[r2SCAN] Cu4Ge2SeS5 [P1]: energy of formation = -0.4 eV per atom
[PET-OMAD-S (machine-learned potential)] Ta₃NbMoS₁₀ [Cm], P substituting for S (site 7 of 10), 1 in 30 (remark: doubtful: it includes the strain energy of another functional's geometry): substitution energy = 2.0 eV
[PBEsol] Ti₄CoAg₃ [P4/mmm] (remark: doubtful: it relaxed to a cell whose proportions differ from the given one's by over 8%): net moment = 0.1 μB per atom
[MS0] chalcopyrite CdSiAs₂, Se substituting for Cd, 1 in 10: theoretical widest gap near the Fermi level = 1.193 eV, theoretical gap between filled and empty levels = 1.193 eV [measured: undoped CdSiAs2 (chalcopyrite, I-42d): band gap = 1.55 eV (298 K, direct)]
[HSE06] monoclinic AlNbO₄, La substituting for Nb, 1 in 6: lattice constant a = 12.35 Å, lattice constant b = 3.823 Å, lattice constant c = 6.448 Å, mean distance from the doped site to its 6 nearest neighbours = 2.397 Å, change in volume per atom = 3.996 %
[PBEsol] La₅Pt₂ [C2/c], (001) surface plane, 3.6 Å film: work function = 2.8 eV
[PBEsol] PdAu₄In [C2/m], (100) surface plane, 13.0 Å film: work function = 4.9 eV
[r²SCAN+rVV10] Sr₂Ni₃ [P3̄m1], (101̄0) surface plane, 3.5 Å film: net moment = 0.3 μB per atom
[PBEsol] Pt₄Pd₅Ge₄ [P1̄], neutral Pt monovacancy, 26-atom cell: density of states within about 0.4 eV of the Fermi level = 0.354 states/eV per atom
[EV93] H₂HgNCl [Pmma], neutral N monovacancy, 40-atom cell: net spin moment of the cell = 0.998 μB, largest spin moment on one atom = 0.154 μB
[HISS] ZrW₂O₈ [Pmn2₁]: theoretical widest gap near the Fermi level = 5.845 eV, theoretical gap between filled and empty levels = 5.845 eV [measured: ZrW2O8 (P213): band gap = 4.0 eV]
[HISS] perovskite InCrO₃, (100) surface plane, 10.7 Å film (remark: not the ground state): largest spin moment on one atom = 2.597 μB
[r²SCAN+rVV10] Ti3SiO8 [Cm], neutral O vacancy (site 6 of 8), 36-atom cell, from the pure elements (remark: doubtful: it includes the strain energy of another functional's geometry): defect formation energy = 5.4 eV
[PET-OMat-S (machine-learned potential)] ordered Cd₀.₆Zn₀.₄Te [I4̄m2], neutral Cd monovacancy (site 1 of 2), 30-atom cell, from the pure elements: defect formation energy = 2.3 eV
[PBEsol] SnHg3S4 [I-42m], (100) surface, 15.0 Å film: ionization potential = 4.8 eV
[HSE06] paramontroseite VO₂ [Pnma], (100) surface plane, 9.3 Å film (remark: doubtful): electron affinity = 6.7 eV
[HSE06+D3(BJ)] NiTeS [P3m1], atomically thin sheet, 1 layer: density of states within about 0.2 eV of the Fermi level = 0.321 states/eV per atom
[vdW-DF3-opt2] MoRu₆Al₅ [Immm] (remark: doubtful: it includes the strain energy of another functional's geometry): energy of formation = -0.6 eV per atom
[vdW-DF3-opt1] Mg₃Pd₂In [P4/mmm]: theoretical band gap = 0.0 eV
[r2SCAN] Ni₂AgCuIn₈ [P422], Au substituting for Ni (site 2 of 2), 1 in 4: lattice constant a = 6.670 Å, lattice constant c = 5.421 Å, mean distance from the doped site to its 10 nearest neighbours = 2.848 Å, change in volume per atom = 2.427 %
[r2SCAN] In2TiZnN [P4/mmm]: density of states within about 0.4 eV of the Fermi level = 0.676 states/eV per atom
[r2SCAN] IrPd3Zn4 [P4/mmm]: volume = 14 Å³ per atom
[SCAN0] Ba₃SnS₄ [Pmm2]: theoretical widest gap near the Fermi level = 2.093 eV, theoretical gap between filled and empty levels = 2.093 eV
[HSE06] KCN [Pmmn], (001) surface, 10.5 Å film: surface energy = 0.3 J/m²
[PBEsol] B4PAs2Sb [R3m], (11-20) surface, 3.4 Å film: electron affinity = 4.2 eV
[HSE06] BaAuSn3 [I4mm], (100) surface, 5.0 Å film: theoretical band gap = 0.0 eV
[LDA] P₂Se [P2₁/m], Pb substituting for P (next to 3 P), 1 in 16 (remark: doubtful: it includes the strain energy of another functional's geometry): substitution energy = 0.9 eV
[r2SCAN] B19 WIr [Pmma], (110) surface plane, 3.5 Å film: surface energy = 3.3 J/m²
[MACE-MPA-0 (machine-learned potential)] Y₈BiTe₄Se₃ [R3̄m], P substituting for Se, 1 in 6: substitution energy = -0.2 eV
[r2SCAN] Au₃Al₂ [R3̄m], (0001) surface plane, 10.3 Å film: surface energy = 0.9 J/m²
[WC] tetrataenite (FeNi), (110) surface plane, 3.5 Å film: work function = 4.3 eV
[rigid-ion Morse (force field)] SrZnO2 [P3121] (remark: without LO-TO splitting): top optical phonon = 718 cm⁻¹